r2SCAN predicts that L10 PtNi has a DOS near EF (about ±0.4 eV) of 1.018 states/eV per atom, a spin polarisation of the electronic states near the Fermi level of -57.29 % and a largest single-site spin moment (m_max) of 0.874 μB. Measurements on Ni0.5Pt0.5 (alloy, Fm-3m) find an ordered moment of 0.28 μB (for Ni, magnetic diffuse neutron scattering).

PBE gives orthorhombic Ta2HfV2C5 (space group Immm, no. 71) a DOS near EF (about ±0.2 eV) of 0.364 states/eV per atom.

HSE06@PBE predicts that a (11-20) slab of trigonal Ca2SbCl (space group P3m1, no. 156) (6.9-Å-thick slab) has an EA of 2.53 eV.

LDA predicts that hexagonal Al5Mo (space group P6322, no. 182) has a DOS near EF (about ±0.4 eV) of 0.206 states/eV per atom.